Calculated properties

When BiSbSe3 (Cc) (+1% biaxial strain in the (100) plane) is calculated with PET-OMAD-S (machine-learned potential) (remark: doubtful: it relaxed to a cell whose proportions differ from the given one's by over 8%), the V/N is 27.0 Å^3/atom.
In experiments on unstrained SnSe2 (P-3m1), the volume is 25.73 Å³/atom (diffraction). When 1T-SnSe2 (P-3m1) (-2.25% uniaxial strain along [0001]) is calculated with DFT (LDA), the V/N is 24.1 Å^3/atom.
We ran DFT (LDA) on Sc2S2Se (I-4m2) and found that its V/N is 22.8 Å^3/atom.
Measurements on KC (I41/acd) find a volume of 26.00 Å³/atom (diffraction). When the potassium carbide KC (I41/acd) is calculated with DFT-PBEsol, the V/N is 25.7 Å^3/atom.
When the calcium indium arsenide Ca2In3As3 (P4mm) is calculated with DFT-PBEsol, the V/N is 23.1 Å^3/atom.
When the strontium copper gold antimonide SrCu3AuSb2 (R3m) is calculated with DFT-PBEsol, the V/N is 19.7 Å^3/atom.
We ran DFT-PBE on Pb3Si3N8 (P-6) and found that its V/N is 14.2 Å^3/atom.
We ran rSCAN on ordered SnSe0.5Te0.5 (Cm) (+0.75% [001] uniaxial strain) and found that its V/N is 30.7 Å^3/atom.